First-principles data

antifluorite Li2Se (Fm-3m)
functional: PBE+D3(BJ)
cell volume per atom: 17 A^3/atom
expt.: volume = 18.05 Å³/atom (diffraction)

CdPbTi2 (#47)
functional: DFT-PBE
lattice parameter along the a axis: 3.081 Å
unit cell dimension b: 4.236 Å
c lattice constant: 6.094 Å
ρ: 8.673 g cm⁻³
average nearest-neighbour interatomic distance: 2.976 Å

Sb2SnTe4, atomically thin sheet
functional: DFT-r2SCAN
IP: 5.0 eV

BiSbTe3 (#160)
functional: PBE+D3(BJ)
lattice parameter along the a axis: 4.330 Å
c lattice constant: 30.04 Å
ρ: 7.287 g cm⁻³
average nearest-neighbour interatomic distance: 3.063 Å
d_min(Sb–first shell): 3.013 Å
maximum distance from Sb to its first-shell neighbors: 3.161 Å

Br6Cs2HgP (#123)
functional: SevenNet-l3i5 (machine-learned potential)
single-crystal elastic constant C44: 8.26 GPa
Voigt-Reuss-Hill Poisson ratio ν_VRH: 0.299
longitudinal wave velocity of the polycrystalline aggregate: 2.900 km s⁻¹
transverse acoustic velocity v_T in polycrystalline form: 1.552 km s⁻¹
Debye temperature (elastic): 158.5 K

GdAg2TlS3 (Pnma)
functional: PBE+U
lattice parameter along the a axis: 14.01 Å
unit cell dimension b: 4.133 Å
c lattice constant: 11.38 Å

Te5Tl2 (#87)
functional: r2SCAN+D4
theoretical smallest direct gap: 0.346 eV

Ti6GaSb (P-6m2), at 2.5 GPa
functional: LDA (VWN)
D(E) averaged from about 0.2 eV below to about 0.2 eV above E_F: 1.017 states/eV per atom

ClCsFK (#123)
functional: PET-MAD-S 1.6 (machine-learned potential)
softest optical mode frequency at q = 0 (negative if unstable): -111.1 cm^-1

Cd2LiRu (#225)
functional: DFT (LDA)
remark: without LO-TO splitting
highest Γ-point phonon frequency: 350 cm^-1

La3Si2 (P4/mbm), at 2 GPa
functional: DFT (LDA)
cell volume per atom: 25 A^3/atom

ordered InP0.5As0.5 (#115)
functional: GFN1-xTB (tight binding)
bulk modulus K: 60 GPa

t-elemental selenium, (11-20) biaxial strain, ε = +3.6%
functional: DFT (LDA)
remark: doubtful: the gap is so narrow that the bands may be crossed or inverted
theoretical smallest direct gap: 0.154 eV
expt.: unstrained Se (P3221): smallest direct gap = 1.95 eV (at an unstated temperature)

B4Ge (#166)
functional: vdW-DF2
cell volume per atom: 11 A^3/atom

KTaO3 (Pm-3m)
functional: DFT-r2SCAN
remark: without LO-TO splitting
highest Γ-point phonon frequency: 530 cm^-1
expt.: highest zone-centre phonon = 543 cm⁻¹ (powder, 300 K, infrared reflectivity)

MoNaOS (#160)
functional: PET-OMAD-S (machine-learned potential)
Voigt–Reuss–Hill shear modulus: 49.51 GPa
Hill-averaged Young's modulus: 127.0 GPa
single-crystal elastic constant C11: 182.0 GPa
single-crystal elastic constant C12: 61.58 GPa
single-crystal elastic constant C13: 57.58 GPa
single-crystal elastic constant C33: 161.8 GPa

InGaAl2N4 (P-42m), +2.25% shear strain between [110] and [001]
functional: DFT-PBEsol
average nearest-neighbour interatomic distance: 1.939 Å
d_min(Al–first shell): 1.906 Å
maximum distance from Al to its first-shell neighbors: 1.920 Å

MgTe3Zn2 (#115), [100], [001] shear strain component = +6.75%
functional: DFT-PBEsol
average nearest-neighbour interatomic distance: 2.655 Å
d_min(Mg–first shell): 2.746 Å
maximum distance from Mg to its first-shell neighbors: 2.798 Å

BiInLi2S4 (#12)
functional: DFT-PBEsol
directionally averaged hole effective mass (harmonic mean): 0.541 m_e

ordered In0.4Ga0.6N (#160), (0001) biaxial strain, ε = -3.6%
functional: DFT-PBEsol
strain energy per atom: 37.65 meV per atom
average in-plane stress (tensile positive): -13.41 GPa

C2NbSi2TiZr2 (#25), (010) biaxial strain, ε = -0.8%
functional: DFT-PBEsol
cell volume per atom: 15 A^3/atom

TaNbO5 (Pm), +1.2% biaxial strain in the (010) plane
functional: SevenNet-0+D3(BJ) (machine-learned potential)
cell volume per atom: 14 A^3/atom

AsCsI2Sr2 (#187)
functional: GW (G₀W₀@PBE)
theoretical E_gap: 1.3 eV

lanthanum lutetium oxide (#156), (0001) biaxial strain, ε = +2.4%
functional: GW (G₀W₀@PBE)
remark: doubtful: the result may have an error that comes from the set-up or the analysis
theoretical smallest direct gap: 5.291 eV
expt.: LaLuO3 (Pnma): optical gap = 5.6 eV (at an unstated temperature, on a single crystal)